Crystal  Symmetry  Theory  V(300 K) from r2SCAN with phonon contributions [Å^3/atom]  lab value
ZnBeO2  I-42d  r2SCAN, at 300 K with vibrations  9.08  -
tetragonal yttrium dicarbide  I4/mmm  r2SCAN, at 300 K with vibrations  14.11  volume 13.95 Å³/atom (diffraction)
Cu3Zn  Pm-3m  r2SCAN, at 300 K with vibrations  12.10  -
ZnO (zinc oxide)  -  r2SCAN, at 300 K with vibrations  11.91  volume 11.90 Å³/atom (293 K, diffraction)